Q: What does r2SCAN+D4 give for α-HgI₂ (P4₂/nmc, tetragonal)?
A: The cell volume per atom is 41.3 Å³/atom.
As measured, HgI2 (P42/nmc) has a volume of 39.46 Å³/atom (diffraction).